BiSI [Pmmn] | r²SCAN with spin-orbit coupling | r2SCAN spin splitting at the valence band maximum 0.000 meV | Rashba spin-orbit coupling strength at the top of the valence band in r2SCAN 0.00 eV Å | r2SCAN spin splitting at the conduction band minimum 0.000 meV | Rashba parameter at the conduction band minimum (r2SCAN) 0.00 eV Å | r2SCAN VBM valley splitting 0.000 meV
Ba2ZnWO6 [Fm-3m] | r2SCAN meta-GGA | maximum phonon frequency ω_max at the Gamma point (no NAC) 813 cm^-1 | position of the strongest Raman peak between 120 and 400 cm⁻¹ 120 cm^-1 | Raman scattering efficiency of the strongest peak in the 120–400 cm⁻¹ range 108.9 10⁻⁹ per cm and steradian | total Raman scattering efficiency in the 120–400 cm⁻¹ range (excluding LO modes) 108.9 10⁻⁹ per cm and steradian | Raman area ratio A_peak/A_total (strongest peak within 120–400 cm⁻¹ over full spectrum) 23 % [experimental value: highest zone-centre phonon 822 cm⁻¹ (powder, Raman)]
(110) SnP surface [I4mm] | r2SCAN meta-GGA | surface formation energy 0.50 J m⁻²
Ra3Pt2 [R-3m] | PBEsol with the coupling to phonons | electronic specific heat coefficient γ 5.05 mJ/(mol K²)